Calculated properties

With hybrid DFT (HSE06), we obtain for CaGeO3 wollastonite (P-1) an enthalpy of formation of -2.40 eV atom⁻¹. When it is measured, the formation enthalpy is -1280 kJ/mol (298 K, thermochemical tables).

Calculations on Y6Zn5Sn (Immm) with DFT (PBEsol) yield a compression modulus of 68 GPa.

Calculations on CoPt3 (R-3m) with r2SCAN+rVV10 yield an average DOS within approximately ±0.2 eV of the Fermi level of 0.947 states/eV per atom, a mean Fermi speed of 4.564 10⁵ m/s, a spin polarization near the Fermi level of -30.59 % and a max. atomic spin moment ms of 2.206 Bohr magnetons. When CoPt3 (Pm-3m) is measured, the ordered moment is 1.64 μB (for Co, polarized neutron diffraction).

Calculations on the (010) surface of Rb2Li2PbO4 (C2/m) (6.9 Å film) with HISS yield a theoretical band gap Eg of 2.71 eV.

Calculations on AlCu2Se2Te (Cmc21) with WC (remark: doubtful: it includes the strain energy of another functional's geometry) yield an enthalpy of formation of -0.26 eV atom⁻¹.

With hybrid DFT (HSE06), we obtain for the (100) LaNiO4Sr surface (I4mm) (5.7 Å slab) a theoretical band gap Eg of 0.00 eV.

With DFT (r2SCAN), we obtain for the (101) IS4Ti2Y surface (P4/mmm) (4.1 Å slab) a surface energy σ of 0.30 J/m2.

With HSEsol, we obtain for a free-standing 2D crystal of PtS6SnTi (R3) (2 ML) a directionally averaged hole effective mass (harmonic mean) of 0.468 m_e.

Calculations on arsenic incorporated on the platinum sublattice in In3Pt2 (P-3m1) (substituted fraction x = 1/12) with optB88-vdW yield an average DOS within approximately ±0.4 eV of the Fermi level of 0.291 states/eV per atom.

With DFT-LDA, we obtain for oxygen incorporated on the nitrogen sublattice in MoN (P63/mmc) (doped with 6.25% oxygen) an average DOS within approximately ±0.4 eV of the Fermi level of 0.475 states/eV per atom.

With DD-r2SCANH, we obtain for Al4AsIn4P7 (P2) a theoretical largest energy gap near the Fermi level of 2.256 eV and a theoretical highest occupied to lowest unoccupied eigenvalue gap of 2.256 eV.

With MACE-MPA-0 (machine-learned potential), we obtain for AlNbTi (P63/mmc) an average volume per atom of 16.8 Å3/atom.

With r2SCAN+D3(BJ), we obtain for a neutral lithium vacancy defect (6-fold site) in CuLi2O4Rh (P2/m) (simulation box of 32 atoms) (remark: doubtful: the cells may be in different spin or electronic states, so their differences needn't come from the stated change) an average DOS within approximately ±0.4 eV of the Fermi level of 0.318 states/eV per atom and a spin polarization near the Fermi level of -72.77 %.

Calculations on N4Nb2WZr (P3m1) with DFT (PBEsol) yield a C33 of 564.3 GPa, a C44 of 165.0 GPa, a Poisson's ratio νH in the Hill approximation of 0.276, an isotropic aggregate VP of 7.428 km/s, a polycrystalline transverse sound velocity of 4.132 km/s and a Debye temperature from elastic wave velocities of 623.7 K.

With DFT (PBEsol), we obtain for indium incorporated on the scandium sublattice (site 2 of 2) in AlN3Sc2 (Pmmn) (substituted fraction x = 1/16) a substitution energy E_sub of 4.86 eV.

With DFT (r2SCAN), we obtain for Ir3Ti2V (P4/mmm) an enthalpy of formation of -0.80 eV atom⁻¹.

With r2SCAN+D3(BJ), we obtain for a film, in (001) orientation, of Se (thickness of about 11 Å, with substitution of the outermost Se by Te) (remark: doubtful: the cells may differ in a second way, such as a distortion that only some of them made, so their differences needn't come from the stated change) an average DOS within approximately ±0.2 eV of the Fermi level of 0.335 states/eV per atom.

With DFT (PBEsol), we obtain for the (10-10) Cu5Rh surface (R32) (5.1 Å slab) a workfunction of 4.60 eV.

Calculations on gallium incorporated on the silicon sublattice in Ag2LaSi2 (I4/mmm) (substituted fraction x = 1/10) with hybrid DFT (HSE06) yield an average DOS within approximately ±0.4 eV of the Fermi level of 0.236 states/eV per atom.

With hybrid DFT (HSE06), we obtain for silicon incorporated on the tin sublattice in O4Sn2Ti (P42/mbc) (substituted fraction x = 1/8) a theoretical largest energy gap near the Fermi level of 0.908 eV and a theoretical highest occupied to lowest unoccupied eigenvalue gap of 0.908 eV. Measurements on undoped O4Sn2Ti (P42/mbc) find a band gap of 1.5 eV (powder, surface photovoltage spectroscopy).

With rev-vdW-DF2, we obtain for neutral oxygen in an interstitial position in Hf3Se8Ti (R-3m) (simulation box of 24 atoms) an average DOS within approximately ±0.4 eV of the Fermi level of 0.169 states/eV per atom.

Calculations on a (010) film of AuAg4Sn (about 9 Å thick (on the ordered crystal's own axes), with Ga for the outermost Sn) with PBEsol+D3 (remark: doubtful) yield an average DOS within approximately ±0.2 eV of the Fermi level of 0.404 states/eV per atom.

Calculations on Hg2Te5Zn3 (R3m) with Stillinger-Weber (force field) yield a compression modulus of 49 GPa.

With r2SCAN+rVV10, we obtain for a free-standing 2D crystal of Cu2MoSe4 (I-42m) (2 ML) an ionization potential (IP) of 5.47 eV.